DFT results

When LiSi2N3 in Cmc21 is calculated with HSE06, the calculated band gap is 6.50 eV. In the lab, it shows a band gap of 6.4 eV (powder).
We ran HSE06 on LiFeCr4S8 in P-1 and found that its calculated band gap is 0.70 eV.
When HfFeCu2 in P21 is calculated with r²SCAN, the calculated band gap is 0.00 eV.
When Mg5Cd2Fe2S10 in P-3m1 is calculated with HSE06, the calculated band gap is 1.33 eV.
When Th3Os2Ga2 in Immm is calculated with r²SCAN, the calculated band gap is 0.00 eV.
We ran r2SCANh on SrFe4V2O12 in R3m and found that its calculated band gap is 2.77 eV.
We ran r²SCAN on NaFeO3 in Cmcm and found that its calculated band gap is 0.00 eV.
When Zr2SnSe6 in P-31m is calculated with HSE06, the calculated band gap is 0.47 eV.
When TlRuO4 in P2/c is calculated with r²SCAN, the calculated band gap is 0.48 eV.
We ran r²SCAN on CaNb4Pd2 in P63/mmc and found that its calculated band gap is 0.00 eV.
We ran r2SCAN+U on MgTi3O4 in P-31m and found that its calculated band gap is 0.89 eV.
When half-Heusler ScPdBi is calculated with r²SCAN, the calculated band gap is 0.25 eV.
When cubic perovskite sodium antimonate is calculated with r2SCANh, the calculated band gap is 1.38 eV. Experiment gives NaSbO3 (ilmenite, R-3) a band gap of 3.6 eV.
When MnAl2 in C2/c is calculated with r²SCAN, the calculated band gap is 0.00 eV.
We ran HSE06 on pyrolusite (manganese dioxide) and found that its calculated band gap is 2.20 eV. In experiments on MnO2 (P42/mnm), the band gap is 0.25 eV (pyrolusite).
When cadmium osmate (Cd2Os2O7) in Fd-3m is calculated with HSE06, the calculated band gap is 1.58 eV. In experiments on it, the band gap is 0.08 eV (pyrochlore, resistivity).
When bismuth zinc titanate (Bi2ZnTiO6) in P1 is calculated with G0W0 with spin-orbit coupling, the calculated band gap is 4.25 eV.
We ran r2SCAN+U on Sr2Ti2AsF5 in P4/nmm and found that its calculated band gap is 0.00 eV.
We ran r2SCAN+U on Fe11O16 in Pm and found that its calculated band gap is 0.34 eV.
We ran r²SCAN on AlB in C2/m and found that its calculated band gap is 0.00 eV.
When Nd2PtGe2 in I41/amd is calculated with r²SCAN (remark: 4f levels left out), the calculated band gap is 0.00 eV.
We ran HSE06 on LaMn3AlN4 in I41/a and found that its calculated band gap is 0.95 eV.
When CuCoO2 in C2/m is calculated with r2SCAN+U, the calculated band gap is 1.35 eV.
We ran HSE06 on n = 2 Ruddlesden–Popper Sr3Ti2O7 and found that its calculated band gap is 3.44 eV. Measurements on it find a band gap of 3.44 eV (powder, 295 K, diffuse reflectance).